First-principles data

Task: estimate the r²SCAN+rVV10 result for Nb1 Se2 [No. 166].
Answer: theoretical band gap 0.00 eV
Experiment gives Nb1 Se2 (trigonal prismatic polymorph) a band gap of 0 eV (a metal, no gap).

Q: What does PBE give for the (010) surface of SrPb [Cmcm] (12.2 Å film)?
A: The theoretical band gap is 0.00 eV.

Q: What does HSE06@PBE give for the (110) surface of zinc-blende CdSe [F-43m] (17.2 Å film)?
A: The theoretical band gap is 1.77 eV.
Measurements on bulk CdSe (zincblende, F-43m) find a band gap of 1.7 eV (300 K).

Q: What does r²SCAN+rVV10 give for the (001) surface plane of karrooite (MgTi₂O₅) [No. 63] (15.2 Å film)?
A: The theoretical band gap is 2.61 eV.
Experimentally, bulk MgTi2O5 (pseudobrookite, Cmcm) has a band gap of 3.4 eV.

Q: What does r²SCAN give for As3 Br1 Cl2 Zn6 [No. 157]?
A: The theoretical band gap is 0.00 eV.

Q: What does r²SCAN give for ordered Sn₀.₇₅Ge₀.₂₅Se [No. 160]?
A: The theoretical band gap is 0.00 eV.

Task: estimate the optB88-vdW result for rock salt MnO (remark: not the ground state).
Answer: theoretical band gap 0.00 eV
Experiment gives it a band gap of 3.7 eV.

Q: What does PBEsol0 give for a (11-20)-oriented film of Al1 B1 N2 (about 8 Å thick ({110} on the underlying cubic axes), with As for the outermost Al)?
A: The theoretical band gap is 4.57 eV.

Task: estimate the LDA result for Ge1 Sb4 Sn1 Te8 [No. 8] (remark: doubtful: the gap is so narrow that the bands may be crossed or inverted).
Answer: theoretical band gap 0.08 eV

Task: estimate the HSE06 result for Nb1 O4 W1 [No. 113].
Answer: theoretical band gap 0.00 eV

Task: estimate the PBEsol result for wurtzite AlP [No. 186].
Answer: theoretical band gap 1.82 eV
When AlP (zincblende, F-43m) is measured, the band gap is 2.45 eV (298 K, indirect).

Q: What does LDA give for a freestanding sheet of Cd1 Cl2 [No. 166] (2 layers)?
A: The theoretical band gap is 3.61 eV.
In experiments on bulk Cd1 Cl2 (R-3m), the band gap is 6.4 eV (single crystal, near-normal-incidence reflectance).

Task: estimate the PBE result for ordered Ta₀.₅Nb₀.₅N (100) [No. 38] (4.4 Å film).
Answer: theoretical band gap 0.00 eV

Q: What does PBEsol give for IrNi2CuPtAl5 [Cm]?
A: The theoretical band gap is 0.00 eV.

Task: estimate the PBE result for Br1 Mo1 S1 (001) [No. 216] (10.1 Å film).
Answer: theoretical band gap 0.67 eV

Q: What does r²SCAN give for ordered PbS₀.₅Te₀.₅ (11-20) [No. 166] (4.4 Å film)?
A: The theoretical band gap is 1.77 eV.

Q: What does HSE06@PBE give for F2 Na1 Tl1 [No. 166]?
A: The theoretical band gap is 3.29 eV.

Q: What does HSE06@PBE give for ZnCd4SSe2Te2 [Cm]?
A: The theoretical band gap is 1.03 eV.

Q: What does LDA (VWN) give for hexagonal close-packed Sr?
A: The theoretical band gap is 0.00 eV.
Measurements on Sr (Fm-3m) find a band gap of 0 eV (a metal, no gap).

Q: What does r²SCAN+rVV10 give for cubic BSb (110) (7.5 Å film)?
A: The theoretical band gap is 0.38 eV.

Q: What does HSE06@PBE give for a freestanding sheet of CdI2-type HfS₂ (3 layers)?
A: The theoretical band gap is 2.00 eV.
When bulk HfS2 (1T layered, P-3m1) is measured, the band gap is 2.0 eV.

Q: What does LDA give for Sb1 Sc1 Se2 Te1 [No. 160]?
A: The theoretical band gap is 0.56 eV.

Q: What does WC give for Mo1 Ti1 (100) [No. 65] (10.9 Å film)?
A: The theoretical band gap is 0.00 eV.

Task: estimate the optB86b-vdW result for Al1 Ga2 N3 (11-20) [No. 156] (9.5 Å film).
Answer: theoretical band gap 1.86 eV
In experiments on Al1 Ga2 N3 (alloy, P63mc), the band gap is 4.09 eV (film, photoluminescence peak).